Simulation summary

[HSE06] Bi2SSe2 (No. 62): computed band-gap energy = 1.65 eV
[PBEsol] CuPS3 (No. 136), Pt_Cu defect, 12.5% Pt doping: computed widest DOS gap near the Fermi level E_F = 0.825 eV, computed energy separation between the highest filled and lowest empty states = 0.000 eV [observed: undoped CuPS3 (P42/mnm): band gap = 2.2 eV (298 K, UV-vis diffuse reflectance)]
[HSE06] (100) Tl5BiSe4 surface (No. 12), thickness t = 8.4 Å: surface energy per unit area = 0.06 J m-2
[PBEsol] SiO2 (No. 229), Ag_Si defect, 1 out of 8: total magnetic moment per cell = 1 μB, largest on-site spin moment = 0.330 μB